With DFT (r2SCAN), we obtain for B4NPAs2 (space group Pm) (remark: without LO-TO splitting) a highest optical phonon frequency at Γ of 856 cm-1.

With DFT (r2SCAN), we obtain for zinc-blende MgSe (space group F-43m) (+2.4% biaxial strain in the (111) plane) (remark: without LO-TO splitting) a highest optical phonon frequency at Γ of 263 cm-1.

Calculations on FeNi3Al4 (space group P4/mmm) (-1.2% biaxial strain in the (100) plane) with EAM (force field) (remark: without LO-TO splitting) yield a highest optical phonon frequency at Γ of 285 cm-1.

With DFT (PBEsol), we obtain for MgTiGa2 (space group P4/mmm) (+1.6% uniaxial strain along [001]) (remark: without LO-TO splitting) a highest optical phonon frequency at Γ of 325 cm-1.

Calculations on stannite Cu2CdGeSe4 (space group I-42m) (-3.6% biaxial strain in the (001) plane, other dimensions held) with DFT (PBEsol) (remark: without LO-TO splitting) yield a highest optical phonon frequency at Γ of 292 cm-1. Measurements on unstrained Cu2CdGeSe4 (Pmn21) find a highest zone-centre phonon of 277 cm⁻¹ (powder, 295 K, micro-Raman).

With hybrid DFT (HSE06), we obtain for Hf4GaSi (space group I422) (remark: without LO-TO splitting) a highest optical phonon frequency at Γ of 306 cm-1.

Calculations on Ag2CdSiSeTe3 (space group Cm) (-3.6% biaxial strain in the (100) plane) with DFT (PBEsol) (remark: without LO-TO splitting) yield a highest optical phonon frequency at Γ of 391 cm-1.

Calculations on Na2LaBiTeS3 (space group Pm) (+1% uniaxial strain along [001], other dimensions held) with DFT (PBEsol) (remark: without LO-TO splitting) yield a highest optical phonon frequency at Γ of 241 cm-1.

With DFT (r2SCAN), we obtain for ordered AlP0.5Sb0.5 (space group Pmn21) (remark: without LO-TO splitting) a highest optical phonon frequency at Γ of 411 cm-1.

Calculations on ordered Zn0.5Hg0.5S (space group P3m1) with PBEsol+U+D4 (remark: without LO-TO splitting) yield a highest optical phonon frequency at Γ of 341 cm-1.

Calculations on Sc2Zr2BiSb (space group I4mm) (on the lattice of Sc2Ti2BiSb) with DFT (PBEsol) (remark: without LO-TO splitting) yield a highest optical phonon frequency at Γ of 254 cm-1.

Calculations on ordered Ti0.8Zr0.2 (space group I4/m) with hybrid DFT (HSE06) (remark: without LO-TO splitting) yield a highest optical phonon frequency at Γ of 241 cm-1.